First-principles data

Within PBE+U, RbMgFeF6 [#74] is found to have a magnetic moment per atom of 0.00 μB per atom.
3C-SiC ((001) in-plane biaxial strain of +3%, no out-of-plane cell relaxation) was studied in Tersoff (force field) (remark: without LO-TO splitting), where its top zone-centre optical mode equals 920 1/cm. Experiment gives unstrained SiC (3C (zinc blende), F-43m) a highest zone-centre phonon of 797.5 cm⁻¹ (292 K, FTIR reflectance).
Within MACE-MPA-0 (machine-learned potential), ordered PbS0.5Se0.5 [#59] (remark: without LO-TO splitting) is found to have a top zone-centre optical mode of 188 1/cm.
ZnSiSe3 [Cm] (at 2 GPa) was studied in rVV10, where its calculated smallest valence-to-conduction band gap at the same k-point equals 0.340 eV.